When In3ScN4 in P-43m is calculated with HSE06 hybrid DFT, the calculated smallest direct gap is 2.083 eV. We ran r2SCAN meta-GGA on BeZn3Te4 in P-43m and found that its average volume per atom is 27 A^3/atom. When Si in P21/m (6 GPa) is calculated with rVV10, the average volume per atom is 20 A^3/atom. Experiment gives Si (Fd-3m) at ambient pressure a volume of 20.02 Å³/atom (298 K, diffraction). We ran optB88-vdW on Al2Ti5 in C2/m (3 GPa) and found that its N(E) within ~0.2 eV of E_F is 1.061 states/eV per atom. We ran WC on NiAuIn in Imma and found that its N(E) within ~0.2 eV of E_F is 0.467 states/eV per atom. When cubic CrBaO3 is calculated with DFT (PBEsol) (remark: not the ground state), the formation energy per atom is -2.4 eV per atom. We ran RS-DDH on AuC2N3 in Cmcm and found that its calculated E_g is 3.5 eV. We ran r2SCAN meta-GGA on D022-GaMn3 in I4/mmm (under uniaxial strain of +1% in the [001] direction) (remark: without LO-TO splitting) and found that its highest phonon wavenumber at q = 0 (without LO–TO splitting) is 258 cm^-1. When AlCuGe in F-43m is calculated with DFT-LDA, the elastic stiffness c44 is 15.78 GPa, the Poisson's ratio from the Hill-averaged bulk and shear moduli is 0.450, the polycrystalline P-wave velocity is 4.453 km/s, the polycrystalline shear wave velocity is 1.344 km/s and the θ_D^el is 181.0 K. We ran HSE06 hybrid DFT on CoKSe2 in R3m and found that its average volume per atom is 21 A^3/atom. We ran rev-vdW-DF2 on Co2GaGe in Fm-3m (+1.5% biaxial strain in the (001) plane) and found that its magnetization M is 0.3 μB per atom. When Au2KRbSeS in Amm2 (under biaxial strain of -0.5% in the (001) plane) is calculated with DFT (PBEsol) (remark: without LO-TO splitting), the highest phonon wavenumber at q = 0 (without LO–TO splitting) is 329 cm^-1. When CdPb2S3 in Immm (under biaxial strain of +4.5% in the (001) plane) is calculated with DFT (PBEsol), the average volume per atom is 25 A^3/atom. We ran r2SCAN meta-GGA on Heusler AlRu2Nb (under biaxial strain of +0.5% in the (001) plane) and found that its lowest q = 0 optical phonon frequency ν_opt (minus sign if imaginary) is 201.1 cm^-1. We ran PET-MAD-S 1.6+D3(BJ) (machine-learned potential) on TaRb2SCl5 in I4mm and found that its elastic stiffness c44 is 10.65 GPa, its Poisson's ratio from the Hill-averaged bulk and shear moduli is 0.293, its polycrystalline P-wave velocity is 2.808 km/s, its polycrystalline shear wave velocity is 1.519 km/s and its θ_D^el is 167.3 K. When AuVHf2 in P4/mmm (keeping the Ti2VAu lattice) is calculated with DFT (PBEsol), the electrical resistivity at 300 K is 22 micro-ohm cm.